DFT results

We ran r2SCAN+rVV10 on PdTi5 [Cmmm, No. 65] and found that its shear modulus is 46 GPa and its Young's modulus is 124 GPa. We ran r²SCAN on DyCdIn [P-62m] and found that its shear modulus is 44 GPa and its Young's modulus is 109 GPa. When BaBr4 [P-1, No. 2] is calculated with r2SCAN+rVV10, the shear modulus is 8 GPa and the Young's modulus is 22 GPa. We ran r2SCAN+rVV10 on CsBi5Te8 [C2/m] and found that its shear modulus is 12 GPa and its Young's modulus is 31 GPa. When GaPtZr4 [P4/mcc, No. 124] is calculated with r²SCAN, the shear modulus is 30 GPa and the Young's modulus is 85 GPa. We ran r²SCAN on CrNbO4 [I41md] and found that its shear modulus is 107 GPa and its Young's modulus is 278 GPa. As measured, CrNbO4 (alloy, P42/mnm) has a shear modulus of 100 GPa and a Young's modulus of 253 GPa. When Ni2PtSi4 [R-3m] is calculated with r²SCAN, the shear modulus is 73 GPa and the Young's modulus is 192 GPa. When Ba2BiLaO6 [C2/m, No. 12] is calculated with r²SCAN, the shear modulus is 43 GPa and the Young's modulus is 115 GPa.